Q: What does HSE give for orthorhombic strontium zirconate (Pnma)?
A: The calculated minimum direct energy gap is 5.37 eV and the bandgap calculated with spin–orbit coupling (SOC) is 5.34 eV.

Q: What does r2SCAN, from the optical spectrum give for Sc2FeSi2 (C2/m)?
A: The intraband plasma frequency is 1.22 eV.

Q: What does r²SCAN give for Sc3IrAg2 (Cmmm)?
A: The G is 37 GPa and the Young's modulus (Y) is 99 GPa.

Task: estimate the r²SCAN result for LaCoN3 (P4mm) (no spin).
Answer: volume per atom 12 Å³ per atom

Task: estimate the r²SCAN result for V10Ga6C (P-31m).
Answer: G 104 GPa and Young's modulus (Y) 257 GPa

Task: estimate the r²SCAN result for LaLu3S6 (P21/m).
Answer: volume per atom 23 Å³ per atom

Q: What does HSE give for tetragonal cadmium diphosphide?
A: The calculated minimum direct energy gap is 2.31 eV.
As measured, it has a band gap of 2.02 eV (single crystal, 293 K).

Q: What does r²SCAN give for YbSe2 (I4/mcm)?
A: The volume per atom is 23 Å³ per atom.

Task: estimate the r²SCAN result for YZr3N4 (Cmmm) (spin-orbit: if heavy).
Answer: 300 K resistivity of 8-nm-wide square nanowires from r2SCAN, corrected for spin-orbit interaction where applicable 26.4 μΩ cm

Q: What does r²SCAN give for the MnSn2O6(100) surface (P42/mnm)?
A: The E_surf is 1.4 J/m^2.

Task: estimate the r²SCAN result for arsenopyrite-type rhodium diphosphide.
Answer: enthalpy of formation -0.7 eV per atom

Task: estimate the r²SCAN result for LiSrAs (Pnma).
Answer: bulk elastic modulus 42 GPa

Task: estimate the r²SCAN result for the (101) surface of Rb2RuO4 (Pnma).
Answer: E_surf 0.3 J/m^2

Q: What does r2SCAN, with independent particles give for Hf6RuSb2 (P-62m)?
A: The extinction coefficient k of the film at 248 nm is 2.45 and the film refractive index at 248 nm is 2.28.

Task: estimate the r2SCAN+rVV10 result for the Hf2CuSi4(111) surface (Cmcm).
Answer: E_surf 2.1 J/m^2

Task: estimate the HSE result for tantalum pentoxide (Pmmn).
Answer: calculated minimum direct energy gap 4.58 eV, bandgap calculated with spin–orbit coupling (SOC) 3.90 eV, crystal density 7.61 g/cm3 and energy relative to competing phases -114 meV/atom
As measured, Ta2O5 (Amm2) has a band gap of 4.0 eV (powder, diffuse reflectance). As measured, Ta2O5 (phase not stated) has a band gap of 4.0 eV (approximate) and a density of 8.2 g/cm³ (given as specific gravity).